{"compound": "InB4N5", "space_group": "Imm2", "method": "LDA", "directionally averaged hole effective mass (harmonic mean) [m_e]": 0.994}
{"compound": "ScRhZn2", "space_group": "#139", "method": "r²SCAN", "theoretical bandgap [eV]": 0.00}
{"compound": "MgZr3N", "space_group": "Pmmm", "system": "-2.4% uniaxial strain along [100]", "method": "r²SCAN+rVV10", "D(E) averaged from about 0.2 eV below to about 0.2 eV above E_F [states/eV per atom]": 0.571}
{"compound": "Ba4S3O", "space_group": "#12", "method": "r²SCAN", "mass density [g cm⁻³]": 4.668, "mean nearest-neighbor separation [Å]": 2.997, "a [Å]": 16.66, "unit-cell parameter b [Å]": 4.238, "length of lattice vector c [Å]": 7.403, "interaxial angle β in the conventional cell [°]": 115.8}
{"compound": "LuPd2Sn", "space_group": "#225", "method": "PBEsol", "V/N [Å3/atom]": 18.1, "observed": "volume 18.34 Å³/atom (diffraction)"}
{"compound": "Sr2HgO3", "space_group": "#166", "method": "HSE06+BSE", "binding energy of the lowest Q = 0 exciton [eV]": 1.180, "lowest optically allowed excitonic transition energy [eV]": 3.215, "refractive index at 589 nm including excitonic effects": 2.057}
{"compound": "Mg2HgZnSe4", "space_group": "#115", "method": "r²SCAN", "remark": "doubtful", "lattice thermal conductivity in the c direction at room temperature [W/m-K]": 0.812}
{"compound": "MgAg2SiTe4", "space_group": "#82", "method": "r²SCAN+rVV10", "V/N [Å3/atom]": 30.8}
{"compound": "AgTaCl6", "space_group": "#148", "method": "HISS", "remark": "without LO-TO splitting", "ω_max(Γ) [cm⁻¹]": 393}
{"compound": "MgIrCuGa", "space_group": "#216", "method": "rVV10+SOC", "enthalpy of formation [eV/atom]": -0.24}
{"compound": "L10 MnPd", "space_group": "#123", "system": "under uniaxial strain of -1.5% in the [110] direction", "method": "LDA (VWN)", "D(E) averaged from about 0.4 eV below to about 0.4 eV above E_F [states/eV per atom]": 0.612, "maximum spin magnetic moment on a single atom [Bohr magnetons]": 3.793, "observed": "unstrained MnPd (CuAuI type, P4/mmm): ordered moment 4.4 μB (for Mn, 298 K, neutron diffraction)"}
{"compound": "Sc2NiPd", "space_group": "#123", "method": "PBEsol", "minimum optical phonon frequency ω_min at the Γ point (imaginary modes negative) [cm⁻¹]": 111.0}
{"compound": "Mg5CdO6", "space_group": "#38", "method": "BLYP+D3(BJ)", "V/N [Å3/atom]": 12.0}
{"compound": "Ti4CoP", "space_group": "I422", "method": "r²SCAN+SOC", "D(E) averaged from about 0.2 eV below to about 0.2 eV above E_F [states/eV per atom]": 1.221}
{"compound": "In4Ga3P7", "space_group": "#160", "system": "in the In4Ga3As7 lattice", "method": "HSE06", "theoretical bandgap [eV]": 0.87}
{"compound": "RuCoNiAl3", "space_group": "#156", "method": "r²SCAN", "D(E) averaged from about 0.2 eV below to about 0.2 eV above E_F [states/eV per atom]": 0.435, "ħω_p (directional average) [eV]": 4.187, "basal-plane Drude plasma energy ħω_p [eV]": 4.194, "Drude plasma energy ħω_p along the c axis [eV]": 4.173, "ρ_0λ averaged over transport directions [10⁻¹⁶ Ω m²]": 15.14, "basal-plane ρλ [10⁻¹⁶ Ω m²]": 14.65}
{"compound": "rhombohedral perovskite LaCuO3", "system": "+2.4% strain along [11-20], no Poisson relaxation", "method": "r²SCAN", "remark": "without LO-TO splitting", "ω_max(Γ) [cm⁻¹]": 564}
{"compound": "Al7P2Bi3Sb2", "space_group": "#160", "method": "PBEsol", "minimum optical phonon frequency ω_min at the Γ point (imaginary modes negative) [cm⁻¹]": 23.86}
{"compound": "TiAuAl", "space_group": "F-43m", "method": "PBEsol0", "remark": "without LO-TO splitting", "ω_max(Γ) [cm⁻¹]": 294}
{"compound": "Pb4ZnS5", "space_group": "R-3m", "method": "r²SCAN", "enthalpy of formation [eV/atom]": -0.64}
{"compound": "CaNiGeH", "space_group": "#129", "method": "HSE06", "D(E) averaged from about 0.2 eV below to about 0.2 eV above E_F [states/eV per atom]": 0.253}
{"compound": "MgYCuZn", "space_group": "#216", "method": "optB88-vdW", "D(E) averaged from about 0.2 eV below to about 0.2 eV above E_F [states/eV per atom]": 0.535, "average v_F [10⁵ m/s]": 5.241}
{"compound": "Ti2N", "space_group": "#58", "system": "in the Zr2N lattice", "method": "r²SCAN", "theoretical bandgap [eV]": 0.00}
{"compound": "BaAu", "space_group": "#194", "method": "PBEsol", "bulk modulus B_0 [GPa]": 21}